C50H60N4S2 (P-1): theory against experiment

Volume: calculated: PET-OMat-S+D3(BJ) (machine-learned potential) 9.123 Å³/atom; r2SCAN+D3(BJ) 9.028 Å³/atom | expt.: 9.71 Å³/atom (293 K, diffraction)